Compound & Symmetry & System & Method & Remark & Result & lab value \\
\hline
VSTe & - & 2D sheet & RPBE & doubtful & WF 4.5 eV & - \\
Fe$_2$CoPd intermetallic & P4/mmm & -3.6% uniaxial strain along [001] & DFT (PBEsol) & - & average volume per atom 12 Å^3/atom & - \\
ZrHf2S6 & - & sheet & HSE06@PBE & - & theoretical E$_g$ 2.1 eV & - \\
β-magnesium arsenide & - & - & DFT (PBE) & - & bulk modulus 49 GPa & - \\
SnCl$_4$ (tin tetrachloride) & P2/c & +2.4% biaxial strain in the (001) plane, other dimensions held & SevenNet-l3i5+D3(BJ) (machine-learned potential) & - & strain energy 2.299 meV/atom; mean biaxial stress (tension positive) 0.506 GPa & - \\
BaGeZr2O6 & Pmm2 & - & DFT (PBE) & - & average volume per atom 15 Å^3/atom & - \\
ordered ZnSe$_{0.75}$Te$_{0.25}$ & - & 2D sheet & DFT (PBEsol) & doubtful & ionisation energy 5.3 eV & - \\
Zn$_5$S$_2$Se$_2$Te & R3m & +0.8% biaxial strain in the (10-10) plane & DFT (PBE) & - & unit-cell edge length c 49.99 Å; ρ$_{calc}$ 4.768 g/cm^3; average distance from each atom to its closest neighbor 2.434 Å; shortest S–X distance (X in the first shell) 2.352 Å; longest S bond length in the first coordination shell 2.446 Å; (10$\bar{1}$0) out-of-plane strain -0.599 % & - \\
AsVSe$_2$Te$_2$ & P2/m & - & PBE+D3(BJ) & - & average DOS within approximately ±0.4 eV of the Fermi level 0.464 states/eV per atom; maximum local spin moment 1.040 μB & - \\
zirconium niobium nitride Zr$_2$Nb$_3$N$_5$ & R$\bar{3}$m & - & DFT-LDA & - & average DOS within approximately ±0.2 eV of the Fermi level 0.425 states/eV per atom & - \\
ordered Zr$_{0.5}$Ti$_{0.5}$O$_2$ & Pmn2$_1$ & +3% uniaxial strain along [100], other dimensions held & DFT (PBE) & - & average distance from each atom to its closest neighbor 1.913 Å; shortest Zr–X distance (X in the first shell) 1.992 Å; longest Zr bond length in the first coordination shell 2.100 Å & - \\
Hg$_2$AsCl & P3m1 & - & DFT (PBE) & doubtful & average band velocity magnitude at E$_F$ 3.102 10⁵ m/s & - \\
BN (boron nitride) & P$\bar{6}$m2 & - & DFT-LDA & - & average volume per atom 9 Å^3/atom & BN (F-43m): volume = 5.91 Å³/atom (diffraction) \\
BaI2 & P-62m & - & DFT (PBE) & - & arithmetic mean of the Voigt and Reuss shear moduli 7.99 GPa; isotropic Young's modulus in the Voigt–Reuss–Hill (VRH) scheme 21.40 GPa; elastic stiffness coefficient c$_{11}$ 33.06 GPa; elastic stiffness coefficient c$_{12}$ 21.56 GPa; elastic stiffness coefficient c$_{13}$ 15.89 GPa & - \\
body-centered cubic molybdenum & - & +0.8% biaxial strain in the (001) plane & rSCAN & - & theoretical E$_g$ 0.0 eV & unstrained Mo (Im-3m): band gap = 0 eV (a metal, no gap) \\
WC-type niobium nitride & - & -1.2% biaxial strain in the (10-10) plane & DFT (PBE) & - & frequency of the lowest Γ-point optical mode (negative values denote imaginary frequencies) 519.9 1/cm & - \\